DFT results

strontium zinc silicate (P-42_1m, #113) was studied in an estimate of Ce³⁺'s light (r²SCAN+U ΔSCF and a learned potential's force constants, scaled to measurement), where its est. Ce(III) 5d-to-4f transition energy in emission equals 3.52 eV.

Within hybrid DFT (HSE06), MgB12C2 (Imma) is found to have a calculated bandgap of 2.93 eV.